- Ga$_{2}$Te$_{3}$ (space group #9): DFT-PBE mean atomic volume 34 Å^3/atom
- NASICON-type RbSn$_{2}$P$_{3}$O$_{12}$: DFT-r2SCAN mean atomic volume 13 Å^3/atom; vs expt.: volume = 13.39 Å³/atom (293 K, diffraction)
- Ca$_{2}$SrTi$_{3}$O$_{9}$ (space group #65), under 4 GPa pressure: PET-MAD-S 1.6 (machine-learned potential) mean atomic volume 11 Å^3/atom
- Sr$_{3}$HfTiO$_{7}$ (space group #107): DFT-PBEsol mean atomic volume 14 Å^3/atom
- AlCo$_{3}$ (space group #187): DFT-PBE mean atomic volume 12 Å^3/atom
- NaI (space group Fm-3m), +0.8% biaxial strain in the (110) plane: DFT (LDA) mean atomic volume 31 Å^3/atom; vs expt.: unstrained NaI (Fm-3m): volume = 33.90 Å³/atom (diffraction)
- BiNbSe$_{4}$ (space group #187): PBE+D3(BJ) mean atomic volume 24 Å^3/atom
- KSrCO3F (space group P-6m2): DFT (LDA) mean atomic volume 15 Å^3/atom; vs expt.: volume = 16.07 Å³/atom (293 K, diffraction)
- antifluorite Mg2Sn (space group Fm-3m): DFT (LDA) mean atomic volume 25 Å^3/atom; vs expt.: volume = 25.80 Å³/atom (diffraction)
- NbCoSn (space group F-43m): PET-OMat-S+D3(BJ) (machine-learned potential) mean atomic volume 17 Å^3/atom; vs expt.: volume = 17.57 Å³/atom (diffraction)
- Pt2GaBi (space group Pmmn), -1% biaxial strain in the (001) plane: DFT-PBEsol mean atomic volume 19 Å^3/atom
- Hf$_{2}$V (space group #187): SevenNet-0 (machine-learned potential) mean atomic volume 20 Å^3/atom